Calculated properties

Crystal & Symmetry & Case & Functional & Remark & Result & experiment \\
\hline
geikielite (MgO$_3$Ti) & R$\bar{3}$ & (0001) face, 18.7 Å film & r²SCAN & - & E$_{vac}$ − E$_{CBM}$ 1.6 eV & - \\
ordered NaBr$_{0.75}$Cl$_{0.25}$ & Pm$\bar{3}$m & Te substituting for Br, 16.7% Te & GGA-PBE & - & total spin moment per cell 1 μB; highest spin magnetic moment among all atomic sites 0.499 μB & - \\
Ga$_2$GePt$_6$ & P$\bar{6}$ & - & r²SCAN & - & heat of formation -0.4 eV/atom & - \\
ordered Ta$_{0.8}$Nb$_{0.2}$C & R$\bar{3}$m & B substituting for C (site 2 of 3), 6.67% B & r²SCAN & - & mean density of states in a window of roughly ±0.4 eV centred on E$_F$ 0.311 states/eV per atom & - \\
potassium silver gold oxide (K$_2$AgAuO$_4$) & P$\bar{1}$ & - & WC & doubtful: the gap is so narrow that the bands may be inverted & average electron effective mass 0.75 m0 & - \\
iridium platinum silicide (IrPtSi$_2$) & Pmc2$_1$ & neutral Si-site vacancy (next to 4 Ir, 2 Pt and 2 Si), 32-atom cell & GGA-PBEsol & - & average outward breathing displacement of the defect's nearest neighbours -0.013 Å; largest host-atom relaxation distance 0.119 Å & - \\
orthorhombic MgN$_2$Si & Pna2$_1$ & (010) face, 6.5 Å film & r²SCAN & - & computed E$_g$ (direct) 3.540 eV & MgN2Si (Pna21): smallest direct gap 6.35 eV (film, optical transmittance) \\
zincblende CdTe & - & (110) face, 11.5 Å film & GGA-PBEsol & - & ionisation energy 5.2 eV & ionisation energy 5.78 eV ((110) face) \\
CdPbSSe & R3m & (11$\bar{2}$0) face, 10.6 Å film & PBE0@PBE & - & computed E$_g$ (direct) 3.203 eV & - \\
RbKCl2 & P4/mmm & (110) surface, 16.4 Å film & GGA-PBE & - & mean nearest-neighbour distance 3.228 Å; geometric slab thickness excluding atomic radii 13.26 Å; shortest interatomic distance d$_{min}$ 3.156 Å & - \\
As$_2$GaIn$_2$P & P3m1 & (11$\bar{2}$0) face, 8.4 Å film & HSE & - & E$_{vac}$ − E$_{CBM}$ 3.8 eV & - \\
Ge4Si3C & P3m1 & Ga substituting for Ge (site 3 of 4), 1 in 16 & r²SCAN & - & lattice parameter a 3.734 Å; c lattice constant 12.49 Å; mean distance between the dopant and its 4 nearest neighbours 2.329 Å; relative variation of the volume per atom -0.134 % & - \\
rubidium fluoride (RbF) & P6$_3$/mmc & neutral Rb-site vacancy, 32-atom cell, F-rich & SevenNet-l3i5 (machine-learned potential) & - & E$_{form}$ -1.6 eV & - \\
ordered Cd$_{0.25}$Zn$_{0.75}$O & Amm2 & - & GGA-PBE & - & average electron effective mass 0.11 m0 & - \\
wurtzite InSb & - & (10$\bar{1}$0) face, 11.9 Å film & r²SCAN & - & mean nearest-neighbour distance 2.810 Å; geometric slab thickness excluding atomic radii 10.00 Å; shortest interatomic distance d$_{min}$ 2.757 Å & - \\
S$_3$TaTeW & P3m1 & neutral W-site vacancy, 24-atom cell & DFT-LDA & doubtful & mean density of states in a window of roughly ±0.4 eV centred on E$_F$ 0.556 states/eV per atom & - \\
BaTiO3 & Amm2 & F substituting for O (next to 2 Ti), 1 in 18 & GGA-PBE & - & lattice parameter a 4.063 Å; cell parameter along the b axis 5.707 Å; c lattice constant 5.715 Å; mean distance between the dopant and its 2 nearest neighbours 2.168 Å; relative variation of the volume per atom -1.739 % & - \\
ordered Al$_{0.625}$Ga$_{0.375}$As$_{0.5}$Sb$_{0.5}$ & Pm & - & PET-MAD-S 1.6 (machine-learned potential) & - & longitudinal wave speed c$_L$ in a polycrystal 4.762 km/s; S-wave velocity of the polycrystalline material 2.712 km/s; Debye temperature from elastic constants 302.7 K & - \\
cadmium tin oxide (CdSn$_3$O$_4$) & Amm2 & isolated sheet, 1 layer & DFT-LDA & doubtful & E$_{vac}$ − E$_{CBM}$ 4.0 eV & - \\
ordered Hf$_{0.5}$Ti$_{0.5}$Se$_2$ & Pc & - & HSEsol & doubtful: the step to a band edge, which was taken from another method's bands, may not hold here & computed E$_g$ (direct) 0.882 eV & - \\
ordered AlTa$_{0.5}$Nb$_{0.5}$N$_2$O & P1 & C substituting for N (site 2 of 4), 6.25% C & GGA-PBE & - & computed width of the largest electronic gap close to E$_F$ 1.418 eV; computed energy gap between occupied and unoccupied states 1.127 eV & - \\
Ni$_2$MnGa intermetallic & I4/mmm & (100) face, 7.6 Å film & PET-OMat-S (machine-learned potential) & - & surface energy σ 1.8 J/m2 & - \\
LuYIr6B4 & P6/mmm & - & SevenNet-l3i5 (machine-learned potential) & - & heat of formation -0.7 eV/atom & - \\
ReVSi4 & C2/m, monoclinic & (100)-oriented surface, film 7.7 angstroms in thickness & PET-OMat-S (machine-learned potential) & - & surface energy σ 2.2 J/m2 & - \\